DFT results

We ran r2SCAN meta-GGA on TlCu2Te2 (I4/mmm) and found that its volume is 25.0 Å³/atom.

We ran r2SCAN meta-GGA on Rb2MoO4 (C2/m) and found that its volume is 20.2 Å³/atom. Experimentally, it has a volume of 20.24 Å³/atom (diffraction).

When the calcium beryllium carbide CaBeC (P4/nmm, no. 129) is calculated with r2SCAN meta-GGA, the volume is 14.5 Å³/atom.

We ran r2SCAN meta-GGA on the thorium cobalt silicide ThCoSi (I41md, no. 109) and found that its volume is 19.3 Å³/atom.

When the manganese platinum oxide Mn2PtO6 (P42/mnm, no. 136) is calculated with r²SCAN+U, the volume is 9.8 Å³/atom.

When the beryllium oxide BeO (Pbam, no. 55) is calculated with r2SCAN meta-GGA, the volume is 7.0 Å³/atom. In experiments on BeO (P63mc), the volume is 6.90 Å³/atom (diffraction).

We ran r²SCAN+U on MnFeF6 (C2/c) and found that its volume is 12.6 Å³/atom.

We ran r²SCANh on Li2GeO3 (Cmc21) and found that its volume is 10.5 Å³/atom. When it is measured, the volume is 10.66 Å³/atom (diffraction).

When Mn2Ni4AlSi (P4/mmm) is calculated with r2SCAN meta-GGA, the volume is 11.7 Å³/atom.

When ordered Mg0.2Zn0.8Te (I-4, no. 82) is calculated with r²SCAN+rVV10, the volume is 29.1 Å³/atom.

We ran r²SCAN+rVV10 on Ge5As2Te2 (P-3m1, no. 164) and found that its volume is 22.4 Å³/atom.

We ran rev-vdW-DF2 on SO2Cl2 (Fdd2) and found that its volume is 21.6 Å³/atom.

When Ba2LuAlO5 (P63/mmc) is calculated with HSE06 hybrid DFT, the volume is 16.9 Å³/atom.

When ScCrN2 (R-3m) is calculated with r²SCAN+rVV10, the volume is 9.9 Å³/atom.

We ran r2SCAN meta-GGA on the lithium magnesium silicide Li2MgSi (F-43m, no. 216) and found that its volume is 16.1 Å³/atom.

We ran HSE06 hybrid DFT on BaAuSeF (Cmme, no. 67) and found that its volume is 23.9 Å³/atom.

When the lutetium indium carbide Lu3InC (Pm-3m, no. 221) is calculated with r2SCAN meta-GGA, the volume is 21.5 Å³/atom.

We ran r2SCAN meta-GGA on the sodium manganese fluoride NaMnF5 (C2/c, no. 15) and found that its volume is 13.3 Å³/atom.

We ran r2SCAN meta-GGA on the barium bismuth gallium oxide Ba3BiGaO3 (P63/m, no. 176) and found that its volume is 25.1 Å³/atom.

We ran r²SCANh on BaZr(BO3)2 (R-3m, no. 166) and found that its volume is 13.1 Å³/atom. As measured, BaZr(BO3)2 (R3c) has a volume of 13.07 Å³/atom (diffraction).

When Bi4O5Se (P2/c) is calculated with r²SCAN+D4, the volume is 17.7 Å³/atom.

We ran HSE06+D3 on KLa2I5 (I4/mcm) and found that its volume is 34.9 Å³/atom.

When ZnGeF6 (R-3, no. 148) is calculated with r2SCAN meta-GGA, the volume is 11.8 Å³/atom.

When the cesium lanthanum selenide CsLaSe2 (R-3m, no. 166) is calculated with r2SCAN meta-GGA, the volume is 36.5 Å³/atom.

We ran r2SCAN meta-GGA on Zr2N2S (P-3m1) and found that its volume is 14.6 Å³/atom. When it is measured, the volume is 14.43 Å³/atom (diffraction).

We ran HSEsol on CsLuPoTe (I212121, no. 24) and found that its volume is 48.2 Å³/atom.

We ran r2SCAN meta-GGA on the K-Au compound KAu4 (Cmcm, no. 63) and found that its volume is 30.1 Å³/atom.

We ran r2SCAN meta-GGA on Y4Co2Zn3 (P2/m) and found that its volume is 20.6 Å³/atom.

We ran r2SCAN meta-GGA on La2Zr2O7 pyrochlore and found that its volume is 14.4 Å³/atom. As measured, La2Zr2O7 (Fd-3m) has a volume of 14.26 Å³/atom (diffraction).

We ran r²SCAN+rVV10 on the lanthanum nickel oxide LaNiO3 (C2/m, no. 12) and found that its volume is 11.9 Å³/atom. In experiments on LaNiO3 (R-3c), the volume is 11.25 Å³/atom (diffraction).

We ran GGA-PBE on the Ti-Os compound Ti3Os (Pm-3n, no. 223) and found that its volume is 15.8 Å³/atom.

We ran r²SCAN+rVV10 on P (Cmmm, no. 65) and found that its volume is 15.2 Å³/atom. When P (Cmce) is measured, the volume is 19.03 Å³/atom (293 K, diffraction).